Calculated properties

crystal; space group; method; remark; result; experiment
C14 Laves phase Cr₂Ti; -; vdW-DF3-opt2; -; "lattice parameter a 4.843 angstrom; cell length c 7.764 angstrom"; a = 4.932, c = 7.961 Å (MgZn2 type (C14), high-temperature phase)
B2 RuGa; Pm-3m; GGA-PBEsol; -; lattice parameter a 2.990 angstrom; a = 3.01 Å (CsCl type)
A15 V₃Si; -; B3LYP; -; lattice parameter a 4.704 angstrom; a = 4.725 Å (cubic)
orthorhombic TaTlS₃; Pnma; revPBE+D3; -; "lattice parameter a 8.988 angstrom; unit-cell parameter b 3.469 angstrom; cell length c 14.197 angstrom"; a = 9.228, b = 3.503, c = 14.209 Å (diffraction, on the paper's own axes)
BeI2; I41/acd; revPBE; it relaxed far from the starting structure; "lattice parameter a 14.064 angstrom; cell length c 21.559 angstrom"; a = 12.19, c = 21.325 Å (diffraction)
hexagonal Hg₃AsS₄Br; P6₃mc; r2SCAN+D4; -; "lattice parameter a 7.487 angstrom; cell length c 9.382 angstrom"; a = 7.437, c = 9.347 Å (single crystal, 293 K, single-crystal X-ray diffraction)
tetragonal PdCs₂Se₈; I4₁/acd; BLYP; -; "lattice parameter a 15.981 angstrom; cell length c 14.298 angstrom"; -
orthorhombic CoLuC₂; Amm2; r2SCAN+rVV10; -; "lattice parameter a 3.413 angstrom; unit-cell parameter b 4.436 angstrom; cell length c 5.900 angstrom"; a = 3.421, b = 4.488, c = 5.989 Å (295 K, powder X-ray diffraction, on the paper's own axes)
monoclinic AlBr₃; P2₁/c; r²SCAN; -; "lattice parameter a 7.587 angstrom; unit-cell parameter b 7.208 angstrom; cell length c 10.452 angstrom"; -
B1 GdN; -; r2SCAN+rVV10; -; lattice parameter a 4.958 angstrom; a = 4.988 Å (B1)
orthorhombic ScNdO₃; Pnma; B3LYP; -; "lattice parameter a 5.841 angstrom; unit-cell parameter b 8.090 angstrom; cell length c 5.614 angstrom"; a = 5.777, b = 8.007, c = 5.581 Å (diffraction, on the paper's own axes)
1T-SnSe2; P-3m1; r²SCAN; -; "lattice parameter a 3.840 angstrom; cell length c 6.528 angstrom"; a = 3.811, c = 6.137 Å (powder X-ray diffraction)
orthorhombic Zn₂Ca; Imma; PBE+D3; -; "lattice parameter a 4.516 angstrom; unit-cell parameter b 7.221 angstrom; cell length c 7.402 angstrom"; a = 4.591, b = 7.337, c = 7.667 Å (on the paper's own axes)
Bi12TiO20; I23; r²SCAN; -; lattice parameter a 10.221 angstrom; a = 10.188 Å (X-ray diffraction)
type-II clathrate Na₃Si₁₇; -; r2SCAN+rVV10; -; lattice parameter a 14.692 angstrom; a = 14.717 Å (single crystal, X-ray diffraction from)
tetragonal Ga₃Co; P4₂/mnm; LDA; -; "lattice parameter a 6.102 angstrom; cell length c 6.294 angstrom"; a = 6.26, c = 6.48 Å (Ga3Co type, tP16)
Rb2CO3; P21/c; revTPSS; -; "lattice parameter a 5.911 angstrom; unit-cell parameter b 10.057 angstrom; cell length c 7.694 angstrom; angle β between lattice vectors a and c 96.18 deg"; -
cubic Cr₂Ca₃Si₃O₁₂; Ia-3d; r2SCAN+D4; -; lattice parameter a 11.972 angstrom; a = 11.999 Å (garnet, 299 K, X-ray diffraction)
HoPt3; Pm-3m; MS2; -; lattice parameter a 4.038 angstrom; a = 4.058 Å (diffraction)
FeSi-type OsSi; P2₁3; vdW-DF2; -; lattice parameter a 4.936 angstrom; a = 4.729 Å (cubic)
rhombohedral CsGeCl₃; -; vdW-DF-cx; -; "lattice parameter a 7.561 angstrom; cell length c 9.322 angstrom"; -
cubic W₂ZrO₈; P2₁3; vdW-DF3-opt2; -; lattice parameter a 9.232 angstrom; a = 9.18 Å (cubic, 2 K, high-resolution powder diffraction)
double perovskite AgTlCs₂Br₆; -; BLYP; -; lattice parameter a 11.615 angstrom; a = 11.08 Å
HoIr2; Fd-3m; LAK; -; lattice parameter a 7.576 angstrom; a = 7.49 Å (C15 Cu2Mg type)
monoclinic SrLiBO₃; P2₁/c; r²SCAN; -; "lattice parameter a 6.496 angstrom; unit-cell parameter b 6.692 angstrom; cell length c 7.706 angstrom; angle β between lattice vectors a and c 122.88 deg"; a = 6.476, b = 6.684 Å (diffraction, on the paper's own axes)
orthorhombic Bi₂Sr₂O₅; Pnma; vdW-DF2; -; "lattice parameter a 14.914 angstrom; unit-cell parameter b 6.340 angstrom; cell length c 7.831 angstrom"; a = 14.293, b = 6.172, c = 7.651 Å (XRD, on the paper's own axes)
alpha-BiB₃O₆; C2; rev-vdW-DF2; -; "lattice parameter a 7.205 angstrom; unit-cell parameter b 4.945 angstrom; cell length c 6.549 angstrom; angle β between lattice vectors a and c 104.88 deg"; a = 7.116, b = 4.993, c = 6.508 Å (monoclinic, crystal structure from earlier work, on the paper's own axes)
monoclinic LiBO₂; P2₁/c; LAK; -; "lattice parameter a 5.798 angstrom; unit-cell parameter b 4.361 angstrom; cell length c 6.438 angstrom; angle β between lattice vectors a and c 114.33 deg"; a = 5.853, b = 4.346 Å (monoclinic, infinite BO2 chains, single crystal, P2_1/c setting, single-crystal XRD, on the paper's own axes)
monoclinic NiP₂; -; vdW-DF-cx; -; "lattice parameter a 6.336 angstrom; unit-cell parameter b 5.593 angstrom; cell length c 5.601 angstrom; angle β between lattice vectors a and c 119.74 deg"; a = 6.374, b = 5.616, c = 5.629 Å (single crystal, 100 K, single-crystal X-ray diffraction, on the paper's own axes)
monoclinic AuAgTe₄; P2/c; optB86b-vdW; -; "lattice parameter a 8.934 angstrom; unit-cell parameter b 4.440 angstrom; cell length c 10.220 angstrom; angle β between lattice vectors a and c 124.32 deg"; b = 4.478 Å (X-ray structure refinement, on the paper's own axes)
2-MnP₄; -; MS2; -; "lattice parameter a 5.094 angstrom; unit-cell parameter b 5.812 angstrom; cell length c 5.862 angstrom; lattice angle α 107.51 deg; angle β between lattice vectors a and c 115.97 deg; angle between the a and b axes 93.69 deg"; a = 5.861, b = 5.104, c = 5.836 Å (diffraction, on the paper's own axes)
tetragonal Be₁₂Ti; I4/mmm; MS2; -; "lattice parameter a 7.308 angstrom; cell length c 4.128 angstrom"; a = 7.36, c = 4.195 Å (ThMn12 type)